Computed values

* WMoS2Se2, sheet: HSE06 computed band-gap energy 2.00 eV
* Zr3SiO8 [R-3m]: GW (G₀W₀@PBE) computed band-gap energy 4.12 eV
* Mo2 S2 Se1 Te1 [P3m1], under biaxial strain of +1.2% in the (0001) plane: HSE06 computed band-gap energy 0.33 eV
* Ru2 Sn2 Th1 [I4/mmm], at the lattice parameters of ThRu2Ge2: r2SCAN computed band-gap energy 0.00 eV
* Bi1 Cs1 F4 [R-3m], [0001], [1-100] shear strain component = +0.75%: HSE06@PBE computed band-gap energy 6.08 eV
* S4 Sn1 Ti1 [P3m1], under biaxial strain of -1% in the (0001) plane: PBE+D3(BJ) computed band-gap energy 0.30 eV
* C1 Ge1 Rb4 S2 Si2 [Cm], uniaxially strained by +0.8% along [100]: GLLB-SC computed band-gap energy 2.67 eV
* Al2 In1 La2 Sb1 [Imm2], under biaxial strain of -2% in the (001) plane: PBE computed band-gap energy 0.00 eV
* Se2 Ti1, two-dimensional structure, at the lattice parameters of SnSe2: HSE06 computed band-gap energy 1.00 eV
* Hf1 Pt1 Si1 [F-43m]: PBE0@PBE computed band-gap energy 2.13 eV
* Ge2NI, sheet: PW91 computed band-gap energy 0.90 eV
* C6 Nb3 Ta1 V2 [C2/m], uniaxially strained by +0.8% along [010]: PBEsol computed band-gap energy 0.00 eV
* Sn2GeSiO8 [Pm]: LDA computed band-gap energy 1.45 eV
* rock-salt KCl: GW (G₀W₀@LDA) computed band-gap energy 7.98 eV; vs measured: band gap 8.5 eV (rock-salt, approximate)
* Ge2 N8 Si1 Sn3 [Pm], uniaxially strained by +0.75% along [100]: HSE06@PBE computed band-gap energy 1.98 eV
* Al4 As3 P1 [Pc]: PBE0 computed band-gap energy 2.85 eV
* Mg1 O2 Zn1 [R-3m], uniaxial [0001] strain of +2.4%, laterally clamped: GW (G₀W₀@PBE) computed band-gap energy 3.92 eV; vs measured: Mg0.5Zn0.5O (alloy): band gap 4.5 eV (film, metastable solid solution)
* rutile TaO2 [P42/mnm], pressure: 6 GPa: PBEsol computed band-gap energy 0.00 eV; vs measured: TaO2 (P42/mnm): band gap 0.3 eV (film, spectroscopic ellipsometry)
* α-SeBr: HSE06@PBE computed band-gap energy 1.56 eV
* Fe1 Ni7 [Cmmm], uniaxially strained by -1.2% along [001]: PBEsol computed band-gap energy 0.00 eV
* cubic ZrO2 [Fm-3m], pressure: 4 GPa: LDA computed band-gap energy 3.34 eV; vs measured: ZrO2 (cubic fluorite, Fm-3m) at ambient pressure: band gap 5.8 eV (indirect)
* La2 O3 [P-3m1], under biaxial strain of +1.2% in the (10-10) plane: LDA computed band-gap energy 3.71 eV; vs measured: unstrained La2 O3 (P-3m1): band gap 6.0 eV (indirect, approximate)
* Ru2PtNi [P4mm], -2.4% biaxial strain in the (001) plane: PBE computed band-gap energy 0.00 eV
* demicheleite-(Cl) (BiSCl) [Pnma], +3% biaxial strain in the (001) plane: PBE computed band-gap energy 1.65 eV; vs measured: unstrained BiSCl (Pnma): band gap 1.89 eV (experimental value quoted from Springer Materials)
* ferroelectric LiTaO3 [R3c], uniaxially strained by +1% along [11-20]: PBEsol computed band-gap energy 3.66 eV; vs measured: unstrained LiTaO3 (R3c): band gap 4.7 eV
* Ba1 Hg2 Se7 Si2 [Pc]: HSE06@PBE computed band-gap energy 1.85 eV
* Hf1 O8 Ta2 Zr1 [Pm]: HSE06 computed band-gap energy 0.00 eV
* B1 N6 Sc4 Y1 [P3m1], at the lattice parameters of YGa4BN6: PBEsol computed band-gap energy 1.76 eV
* rutile TiO2 [P42/mnm]: r2SCAN computed band-gap energy 2.21 eV; vs measured: band gap 3.0 eV (rutile, bulk)
* Lu1 O7 Si2 Y1 [C2], uniaxially strained by +1.5% along [010]: PBE computed band-gap energy 4.71 eV
* O6 Pb2 Ti1 Zr1 [Pmm2]: PBE0 computed band-gap energy 4.13 eV
* β-BiI [C2/m], +2.4% biaxial strain in the (100) plane: HSE06@PBE computed band-gap energy 0.86 eV; vs measured: BiI (C2/m): band gap 0.14 eV (ARPES on cleaved)